GGA-PBEsol predicts that TaHfCN (space group #156) (cell parameters taken from HfZrCN) has an average DOS within approximately ±0.2 eV of the Fermi level of 0.202 states/eV per atom, an average electron speed at the Fermi level of 4.648 10⁵ m/s, a Drude ħω_p (rms average over x, y and z) of 3.531 eV, an in-plane Drude plasma frequency of 2.841 eV, a c-axis Drude plasma frequency of 4.612 eV and a product of resistivity and electron mean free path, averaged over directions of 21.84 10⁻¹⁶ Ω m².
r2SCAN meta-GGA gives MoWC (space group #119) an average DOS within approximately ±0.2 eV of the Fermi level of 0.373 states/eV per atom, a VRH shear modulus G of 188.1 GPa, a Young's modulus E in the Hill approximation of 470.6 GPa, a stiffness matrix element C11 of 679.0 GPa, a stiffness matrix element C12 of 119.5 GPa and a stiffness matrix element C13 of 179.5 GPa.
GGA-PBEsol predicts that WTa2N3 (space group #189) has an average DOS within approximately ±0.2 eV of the Fermi level of 0.489 states/eV per atom, a VRH shear modulus G of 143.3 GPa, a Young's modulus E in the Hill approximation of 376.8 GPa, a stiffness matrix element C11 of 491.7 GPa, a stiffness matrix element C12 of 279.2 GPa and a stiffness matrix element C13 of 215.2 GPa.
BLYP predicts that Ir2BaP2 (space group #139) has an average DOS within approximately ±0.2 eV of the Fermi level of 0.545 states/eV per atom.
r2SCAN meta-GGA gives LiAg (space group #141) an average DOS within approximately ±0.2 eV of the Fermi level of 0.311 states/eV per atom and an average electron speed at the Fermi level of 9.224 10⁵ m/s.
GGA-PBE predicts that LaSe (space group #225) (cell parameters taken from LaTe) has an average DOS within approximately ±0.2 eV of the Fermi level of 0.669 states/eV per atom and an average electron speed at the Fermi level of 6.794 10⁵ m/s.
WC predicts that L10 AlTi has an average DOS within approximately ±0.2 eV of the Fermi level of 0.893 states/eV per atom, an average electron speed at the Fermi level of 3.742 10⁵ m/s, a Drude ħω_p (rms average over x, y and z) of 4.925 eV, an in-plane Drude plasma frequency of 5.101 eV, a c-axis Drude plasma frequency of 4.553 eV and a product of resistivity and electron mean free path, averaged over directions of 8.654 10⁻¹⁶ Ω m².
r2SCAN meta-GGA predicts that AlB2-type TiB2 (space group P6/mmm) has an average DOS within approximately ±0.2 eV of the Fermi level of 0.119 states/eV per atom.
GGA-PBEsol predicts that CuPt2 (space group #164) (cell parameters taken from Al2Cu) has an average DOS within approximately ±0.2 eV of the Fermi level of 1.238 states/eV per atom, an average electron speed at the Fermi level of 3.769 10⁵ m/s, a Drude ħω_p (rms average over x, y and z) of 6.864 eV, an in-plane Drude plasma frequency of 6.988 eV, a c-axis Drude plasma frequency of 6.607 eV and a product of resistivity and electron mean free path, averaged over directions of 5.323 10⁻¹⁶ Ω m².
GGA-PBEsol gives L12 Pt3Lu an average DOS within approximately ±0.2 eV of the Fermi level of 0.693 states/eV per atom, an average electron speed at the Fermi level of 3.946 10⁵ m/s, a VRH shear modulus G of 95.78 GPa, a Young's modulus E in the Hill approximation of 249.6 GPa, a stiffness matrix element C11 of 303.5 GPa and a stiffness matrix element C12 of 165.4 GPa.
GGA-PBE gives hexagonal close-packed Y (remark: doubtful: the k-mesh, or the interpolation on it, may be too coarse) an average DOS within approximately ±0.2 eV of the Fermi level of 1.996 states/eV per atom.
GGA-PBEsol predicts that CuGa (space group #156) has an average DOS within approximately ±0.2 eV of the Fermi level of 0.302 states/eV per atom, an average electron speed at the Fermi level of 9.022 10⁵ m/s, a Drude ħω_p (rms average over x, y and z) of 8.705 eV, an in-plane Drude plasma frequency of 9.007 eV, a c-axis Drude plasma frequency of 8.067 eV and a product of resistivity and electron mean free path, averaged over directions of 7.560 10⁻¹⁶ Ω m².
GGA-PBE gives osbornite (TiN) (uniaxially strained by -3.6% along [110]) an average DOS within approximately ±0.2 eV of the Fermi level of 0.419 states/eV per atom, an average electron speed at the Fermi level of 6.950 10⁵ m/s, a Drude ħω_p (rms average over x, y and z) of 7.707 eV, a product of resistivity and electron mean free path, averaged over directions of 6.045 10⁻¹⁶ Ω m², a strain energy per atom of 18.15 meV per atom and a tension-positive uniaxial stress of -16.98 GPa. Experimentally, unstrained TiN (Fm-3m) has a plasma energy of 7 eV.
rSCAN predicts that Hf2Ge (space group I4/mcm) has an average DOS within approximately ±0.2 eV of the Fermi level of 0.332 states/eV per atom.
optB86b-vdW gives fcc Li (+3.6% biaxial strain parallel to (110)) an average DOS within approximately ±0.2 eV of the Fermi level of 0.491 states/eV per atom, an average electron speed at the Fermi level of 8.134 10⁵ m/s, a Drude ħω_p (rms average over x, y and z) of 6.489 eV, a product of resistivity and electron mean free path, averaged over directions of 9.997 10⁻¹⁶ Ω m² and a mean in-plane stress σ∥ (positive = tensile) of 0.855 GPa. In the lab, unstrained Li (Im-3m) shows a plasma energy of 6.4 eV (Drude fit to optical data).
r²SCAN+SOC gives SnGaAg (space group #160) an average DOS within approximately ±0.2 eV of the Fermi level of 0.368 states/eV per atom and an average electron speed at the Fermi level of 10.69 10⁵ m/s.